NbMoCN (P3m1), +2.4% biaxial strain in the (0001) plane, other dimensions held; DFT (PBE); density of states within about 0.2 eV of the Fermi level: 0.386 states/eV per atom; energy relative to the unstrained cell: 25.35 meV/atom; mean in-plane stress, positive in tension: 14.91 GPa
Pb3HfTi2O9 (P4/mmm); PBE0; computed band gap: 3.61 eV
Cs2LiGaCl6 (Fm-3m), at 4 GPa; DFT (PBEsol); computed band gap: 2.62 eV
NaScO2 (I41/amd); DFT (PBEsol) (remark: without LO-TO splitting); top optical phonon: 481 cm-1
reidite (zirconium silicate), +1% biaxial strain in the (100) plane; DFT (PBEsol); static permittivity: 15.9; vs lab value: unstrained ZrSiO4 (zircon, I41/amd): static permittivity = 12 (293 K)
HfZrSiGe (Pmm2); PET-OMAD-S (machine-learned potential); energy of formation: -0.59 eV/atom
Na3Sb (sodium antimonide) (Pmm2); WC (remark: doubtful); mean Fermi velocity: 6.681 10⁵ m/s
Ba2FeNbO6 (barium iron niobate) (P4/mmm); DFT-LDA (remark: not the ground state); net moment: 0.38 μB/atom
Hf3ZrN2 (Immm); DFT (r2SCAN) (remark: doubtful: it includes the strain energy of another functional's geometry); energy of formation: -1.36 eV/atom
TaVCSi (R3m), +1.5% biaxial strain in the (0001) plane; DFT (PBE); strain normal to the (0001) plane: -1.690 %
Hf3N2 (R3m); DFT (PBE); volume: 14.0 Å³/atom
tetragonal strontium zirconate, +1.6% uniaxial strain along [001], other dimensions held; DFT (PBE); energy relative to the unstrained cell: 3.312 meV/atom; uniaxial stress, positive in tension: 4.882 GPa
TaN (P63mc); DFT (PBE) (remark: doubtful); mean Fermi velocity: 3.100 10⁵ m/s
PdIrSi2 (P2_1/m); MACE-MPA-0 (machine-learned potential); shear modulus (Hill average): 77.79 GPa; Young's modulus (Hill average): 201.7 GPa
Ta2Nb2AsBi3 (C2); PET-OMAD-S (machine-learned potential); shear modulus (Hill average): 52.26 GPa; Young's modulus (Hill average): 138.3 GPa
Ga3PAs2 (Imm2); PBE+D4; computed band gap: 0.53 eV
MnNiP (P-62m), +1.6% biaxial strain in the (0001) plane; PBE+rVV10L; net moment: 0.79 μB/atom
Cr2CoGa (Fm-3m), at 1.5 GPa; DFT (PBE); density of states within about 0.2 eV of the Fermi level: 1.106 states/eV per atom; mean Fermi velocity: 1.812 10⁵ m/s; spin polarisation near the Fermi level: 67.52 %; largest spin moment on one atom: 2.234 μB
rock-salt gallium nitride; PET-OMAD-S (machine-learned potential); shear modulus (Hill average): 154.5 GPa; Young's modulus (Hill average): 383.5 GPa; energy relative to the wurtzite structure: 430.0 meV/atom; Poisson's ratio (Hill average): 0.241; longitudinal speed of sound in a polycrystal: 7.827 km/s; transverse speed of sound in a polycrystal: 4.574 km/s; vs lab value: GaN (P63mc): shear modulus = 123 GPa (isotropic average of measured elastic constants), Young's modulus = 295 GPa (nanoindentation), longitudinal speed of sound = 7.8 km/s (from the single-crystal elastic constants), transverse speed of sound = 4.444 km/s (single crystal, average of measured single-crystal elastic constants); GaN (wurtzite, P63mc): Poisson's ratio = 0.23
MgCd2ZnTe4 (Cm); DFT (PBE); volume: 34.1 Å³/atom
BaPbTi2O6 (Pmm2), -1.5% biaxial strain in the (100) plane; MACE-MPA-0 (machine-learned potential); volume: 13.8 Å³/atom
Sn2HfGeSi2N8 (Cm); HSE06@PBE; computed smallest direct gap: 2.231 eV
Cd2ZnCl6, sheet, +3.6% biaxial strain in its plane; DFT-LDA; energy relative to the unstrained cell: 13.35 meV/atom; mean in-plane stress, positive in tension: 1.685 N/m
rock-salt sodium hydride; DFT (PBE); shear modulus (Hill average): 19.38 GPa; Young's modulus (Hill average): 45.54 GPa; elastic constant C11: 43.97 GPa; elastic constant C12: 13.05 GPa; elastic constant C44: 22.53 GPa
Mg2ZrTiO6 (P4/mmm); SevenNet-l3i5 (machine-learned potential); energy of formation: -2.43 eV/atom
ZrHfSi2 (Pmc2_1); PW91 (remark: doubtful: it includes the strain energy of another functional's geometry); energy of formation: -0.86 eV/atom
Ge2SiC (P3m1), at 1 GPa; DFT-LDA; density of states within about 0.2 eV of the Fermi level: 0.403 states/eV per atom; mean Fermi velocity: 6.668 10⁵ m/s
zinc-blende aluminum antimonide; DFT-LDA; Poisson's ratio (Hill average): 0.260; Vickers hardness (empirical estimate): 4.867 GPa; longitudinal speed of sound in a polycrystal: 4.782 km/s; transverse speed of sound in a polycrystal: 2.722 km/s; elastic Debye temperature: 295.3 K; vs lab value: Poisson's ratio = 0.26 (polycrystal, 298 K), Knoop hardness = 4 GPa, longitudinal speed of sound = 4.85 km/s (298 K), transverse speed of sound = 2.84 km/s, Debye temperature = 292 K
sodalite-type Cd4Al6O12S; AM05; energy of formation: -2.30 eV/atom
MgCd2Zn2S5 (R3m), at 4 GPa; mBJ; computed smallest direct gap: 3.139 eV
GeSb2Te4 (GST124) (R3m); rev-vdW-DF2; volume: 31.2 Å³/atom
Mg3Zn5O8 (Imm2); DFT (PBE); mean electron mass: 0.25 m_e